rhombohedral B4C (space group R-3m), neutral B vacancy (next to 6 B), 60-atom cell by r²SCAN -> average outward displacement of the defect's nearest neighbors 0.032 Å, largest atomic shift in the host crystal 0.174 Å
Hf1 N5 Ti4 (space group C2/m), carbon substitutional on nitrogen (next to 1 Hf and 5 Ti), substitution level 1/15 by PBEsol -> a-axis lattice constant 10.02 Å, lattice parameter b 3.029 Å, cell length c 7.414 Å, ⟨d⟩ from the doped site to its 6 NNs 2.118 Å, atomic volume change ΔΩ/Ω0 0.459 %
Al1 In1 N2 (space group Cm) by PBE -> calculated maximum bandgap in the neighbourhood of the Fermi energy 0.856 eV, calculated energy of the lowest unoccupied state relative to the highest occupied state 0.856 eV; vs lab value: Al0.5In0.5N (alloy, wurtzite, P63mc): optical gap 2.56 eV (film, sputtered on sapphire, degenerate n-type 10^20-10^21 cm-3, Burstein-Moss shifted)
ZnSe (space group I-4m2), In substituting for Zn, under -1% of biaxial strain in the (001) plane, 6.25% In by PBE -> net magnetic moment of the simulation cell (spin only) 0.926 Bohr magnetons, maximum spin magnetic moment on a single atom 0.135 Bohr magnetons
Sn2GeSSe5 (space group Cm), sheet, 2 layers by HSE06@PBE -> calculated band gap 1.08 eV
Sc2AlGaO6 (space group R3) by LDA (remark: doubtful: it includes the strain energy of another functional's geometry) -> ΔEf -3.34 eV atom⁻¹
Ag (space group R-3m), (0001) surface, 7.3 Å film by r²SCAN (remark: doubtful) -> N(E) within ~0.2 eV of EF 0.288 states/eV per atom
Pb6 S5 Se1 (space group C2/m) by LAK (remark: doubtful: it includes the strain energy of another functional's geometry) -> ΔEf -0.77 eV atom⁻¹
Bi2 Sb2 Se1 Te5, atomically thin sheet by PBE (remark: doubtful) -> ionization potential (IP) 5.12 eV
Bi2O2Se (space group I4/mmm), (101) surface, 11.0 Å film by PBE0@PBE -> calculated band gap 2.81 eV
Fe1 P1 Se3 (space group R-3) by PBE+D3(BJ) (remark: doubtful) -> V/N 18.7 Å³/atom; vs lab value: Fe1 P1 Se3 (R3): volume 22.43 Å³/atom (diffraction)
stishovite (SiO2) (space group P42/mnm), (110) surface, 8.9 Å film by PBE -> calculated band gap 3.51 eV; vs lab value: bulk SiO2 (P42/mnm): optical gap 8.75 eV (single crystal, 290 K, optical absorption threshold)
MnTe (space group P-3m1), Cd substituting for Mn, 1 in 18 by HSE06 -> net magnetic moment of the simulation cell (spin only) 5 Bohr magnetons, maximum spin magnetic moment on a single atom 4.407 Bohr magnetons
Al4 As5 Ga4 N2 P1 (space group Cm) by RPBE (remark: doubtful: it includes the strain energy of another functional's geometry) -> formation energy referenced to the Cm phases of Ga2Al2NP3 and Ga2Al2NAs3 11.44 meV/atom
Hf3 N5 Zr2 (space group C2/m), oxygen substitutional on nitrogen (next to 6 Hf), substitution level 1/15 by PBE -> a-axis lattice constant 5.601 Å, lattice parameter b 3.230 Å, cell length c 13.34 Å, ⟨d⟩ from the doped site to its 6 NNs 2.372 Å, atomic volume change ΔΩ/Ω0 0.296 %
Cl1 N1 Zr1 (space group R-3m), atomically thin sheet, layer number N = 1 by LDA -> electron affinity (EA) 5.05 eV
Al6 As5 Sb1 (space group P31m), neutral arsenic vacancy defect (site 1 of 2), 36-site supercell by PBEsol (remark: doubtful: the moment doesn't fit the electron count, so bands are partly filled on this k-mesh) -> net magnetic moment of the simulation cell (spin only) 0.776 Bohr magnetons, maximum spin magnetic moment on a single atom 0.039 Bohr magnetons
Ga1 H1 Sn1 Sr1 (space group P3m1), phosphorus substitutional on tin, substitution level 1/9 by HSE06 -> calculated energy of the lowest unoccupied state relative to the highest occupied state 0.000 eV, maximum spin magnetic moment on a single atom 0.067 Bohr magnetons
3R-WS2 (space group R3m) by HSE06@PBE -> calculated band gap 1.35 eV; vs lab value: optical gap 2.07 eV (3R)
Mg1 O2 Zn1(11-20) surface (space group R-3m), film thickness 7.6 Å by PBE -> average nearest-neighbor distance ⟨dNN⟩ 2.056 Å, separation of the film's two opposite outermost atomic planes 5.994 Å, shortest interatomic contact 2.001 Å
Li1 N1 O2(100) surface (space group Imm2), film thickness 9.9 Å by HSE06@PBE -> ionization potential (IP) 7.67 eV
Al5 Co1 Ni4 (space group Cmmm) by BLYP -> N(E) within ~0.4 eV of EF 0.481 states/eV per atom, spin polarization near EF 0.36 %, maximum spin magnetic moment on a single atom 0.244 Bohr magnetons
Si2CGe (space group Pm) by GFN1-xTB (tight binding) -> N(E) within ~0.4 eV of EF 0.083 states/eV per atom
Pb3 S2 Se2 Sn5 Te4 (space group P1) by MACE-MPA-0 (machine-learned potential) -> V/N 31.0 Å³/atom
Cd1 Mg2 S4 Zn1 (space group Pm) by PBEsol -> directionally averaged hole effective mass (harmonic mean) 0.650 m_0, shear modulus (VRH average) 20.04 GPa, Hill Young's modulus EH 54.34 GPa, highest phonon frequency at q = 0 for the cell used in the calculation 356.0 cm⁻¹, isotropic Poisson ratio (VRH) 0.355, longitudinal wave velocity of the polycrystalline aggregate 5.197 km s⁻¹
Li2 Mg1 Pb1(0001) surface (space group P6_3/mmc), film thickness 8.6 Å by PBE (remark: doubtful: it includes the strain energy of another functional's geometry) -> surface energy σ 0.28 J/m2
Mo2 Nb2 W3(100) surface (space group C2/m), film thickness 9.9 Å by PBE (remark: doubtful: it includes the strain energy of another functional's geometry) -> surface energy σ 3.08 J/m2
Al3 Ni2 Ru1 (space group P2/m) by PBEsol -> N(E) within ~0.4 eV of EF 0.407 states/eV per atom
La3 Sc1(0001) surface (space group P6_3/mmc), film thickness 11.3 Å by PBE (remark: doubtful: it includes the strain energy of another functional's geometry) -> surface energy σ 0.78 J/m2
C1 Hf1 N1 Zr1 (space group P3m1) by PBEsol -> a-axis lattice constant 3.188 Å, cell length c 5.481 Å
Al4 As3 P1(010) surface (space group Cm), film thickness 6.0 Å by LDA -> ionization potential (IP) 5.73 eV
Eu1 N2 Sn1 (space group P3m1) by PBE -> a-axis lattice constant 3.755 Å, cell length c 6.017 Å, density ρ 6.749 g/cc, average nearest-neighbor distance ⟨dNN⟩ 2.172 Å, shortest interatomic contact 2.056 Å